First-principles data

Crystal, Symmetry, Method, Remark, B/G ratio, vl [km/s], Shear wave velocity [km/s], Average sound velocity [km/s], Debye temperature θD [K], Minimum lattice thermal conductivity [W/(m·K)], lab value
Ni, R-3m, r2SCAN meta-GGA, "metallic, and in good metals electrons carry most of the heat", 2.09, 6.15, 3.33, 3.71, 504, 1.5, "Ni (Fm-3m): longitudinal speed of sound = 5480 m/s, or 5.48 km/s, transverse speed of sound = 3 km/s (polycrystal, 295 K), mean speed of sound = 3.367 km/s (Debye average of CRC Handbook measured speeds); Ni (fcc, Fm-3m): Debye temperature = 375 K"